Calculated properties

HSE06 predicts that alpha-sodium aluminate in R-3m, No. 166 has a theoretical band gap E_g of 6.91 eV. LDA gives V3Ti3C4Si2 in P3m1, No. 156 a theoretical band gap E_g of 0.00 eV. HSE06 predicts that Ag2MgGeSe4 in I-4, No. 82 (+1.6% strain applied along the [100] axis) has a theoretical band gap E_g of 1.58 eV. HSE06 predicts that B2 rhodium aluminide (-2% (110) biaxial strain) has a theoretical band gap E_g of 0.00 eV. HSE06 gives YAu2Si2 in I4/mmm (+6.75% shear strain between [110] and [001]) a theoretical band gap E_g of 0.00 eV. B1WC predicts that Be4SeS3 in Amm2, No. 38 has a theoretical band gap E_g of 3.87 eV. r2SCAN50 gives K3P (potassium phosphide) in P63/mmc, No. 194 a theoretical band gap E_g of 2.74 eV. HSE06 gives Tl2TiBr6 in C2/m a theoretical band gap E_g of 2.55 eV. HSE06+D3(BJ) gives 1T-tantalum disulfide (+2.4% strain applied along the [11-20] axis) a theoretical band gap E_g of 0.00 eV. HSE06 predicts that Pt5Ta in C2/m, No. 12 (+3% biaxial strain parallel to (001), zero out-of-plane strain) has a theoretical band gap E_g of 0.00 eV. As measured, unstrained NiPtSi (P-62m) has a band gap of 0 eV (metallic, no gap). HSE06 gives NiPtSi in P3m1, No. 156 (+2.4% strain applied along the [1-100] axis) a theoretical band gap E_g of 0.00 eV. TASK gives inverse Heusler GaCoTi2 (remark: doubtful) a theoretical band gap E_g of 0.00 eV. DD-r2SCANH predicts that ZnK2Cs2As2 in R-3m, No. 166 (keeping the Cs2K2ZnSb2 lattice) has a theoretical band gap E_g of 1.54 eV. HSE06 gives Sn2GeSi in C2 a theoretical band gap E_g of 0.44 eV. Experiment gives Bi2Sn2O7 (phase not stated) an optical gap of 2.79 eV (powder, direct-transition Tauc plot, UV-vis diffuse reflectance). r2SCAN+D3(BJ)-ATM predicts that Bi2Sn2O7 (bismuth stannate) in C2/m, No. 12 has a theoretical band gap E_g of 2.06 eV. Experimentally, SiO2 (quartz, P3121) at ambient pressure has a band gap of 9.0 eV (approximate). DD-RSH-CAM predicts that alpha-quartz silica (under 8 GPa) has a theoretical band gap E_g of 11.24 eV.